Computed values

Task: estimate the PBE0 result for Al2Ga2InN5 (R3m).
Answer: calculated band gap 2.9 eV

Q: What does BLYP give for Pb4SnTe5 (R-3m)?
A: The calculated band gap is 0.7 eV.
As measured, Pb0.8Sn0.2Te (alloy, Fm-3m) has a band gap of 0.21 eV (300 K, p-type, electrolyte contact, near-surface region, capacitance-voltage extrapolation).

Q: What does HSE06 give for Mg3HgTe4 (P-43m) (at 6 GPa)?
A: The calculated band gap is 2.2 eV.

Q: What does HSE06 give for Y2C3N6 (C2/m) (-4.5% biaxial strain in the (001) plane)?
A: The calculated band gap is 3.4 eV.

Q: What does HSE12 give for MgAl2B6 (R-3m)?
A: The calculated band gap is 0.0 eV.

Q: What does HSE06 give for niobium monoxide (Pm-3m) (+0.5% uniaxial strain along [111])?
A: The calculated band gap is 0.0 eV.
Experiment gives unstrained NbO (NaCl type, Pm-3m) a band gap of 0 eV (a metal, no gap).

Q: What does HSE06 give for GeIrMgRu (F-43m)?
A: The calculated band gap is 0.0 eV.

Task: estimate the r2SCAN result for Ba4Zn2As3P (Cm).
Answer: calculated band gap 1.0 eV

Task: estimate the B3LYP result for Cl2Hg3Te2 (I213).
Answer: calculated band gap 3.3 eV
In the lab, it shows a band gap of 2.63 eV (295 K, absorption edge).

Task: estimate the HSE06 result for InGa3Al2N6 (Pmm2).
Answer: calculated band gap 2.7 eV

Q: What does MN15 give for HgCd4SeTe4 (R3m) (+1.5% biaxial strain in the (0001) plane)?
A: The calculated band gap is 1.5 eV.

Task: estimate the AM05 result for Au2RhSc (P4/mmm) (+3% uniaxial strain along [110], other dimensions held).
Answer: calculated band gap 0.0 eV

Q: What does TPSS give for PdPtRuTi (Pmmm)?
A: The calculated band gap is 0.0 eV.

Task: estimate the HSE12s result for HfScZr2 (Cmmm).
Answer: calculated band gap 0.0 eV

Q: What does AM05 give for In4Sn (C2/m) (-0.75% biaxial strain in the (001) plane)?
A: The calculated band gap is 0.0 eV.

Task: estimate the GW (G₀W₀@PBEsol) result for 2H-tungsten diselenide.
Answer: calculated band gap 1.3 eV
Experimentally, it has a band gap of 1.2 eV (indirect).

Task: estimate the PBEsol result for ZnInAsTe (R3m).
Answer: calculated band gap 0.2 eV

Q: What does r2SCAN+SOC give for CHf3N3Nb (Pm-3m)?
A: The calculated band gap is 0.0 eV.

Task: estimate the HSE06 result for SrP (C2/m).
Answer: calculated band gap 0.0 eV

Q: What does HSE06 give for CaMgTe2 (P4/mmm)?
A: The calculated band gap is 0.7 eV.

Task: estimate the LDA result for AgCaGa3 (I-4m2).
Answer: calculated band gap 0.0 eV

Task: estimate the r2SCAN result for Al2BaSn3 (P6/mmm).
Answer: calculated band gap 0.0 eV

Q: What does HSE06 give for Al3LaPt (I4mm)?
A: The calculated band gap is 0.0 eV.

Task: estimate the HSE06 result for AgAuCuSbTe4 (P222) (on the lattice of AgAuCuVTe4).
Answer: calculated band gap 0.0 eV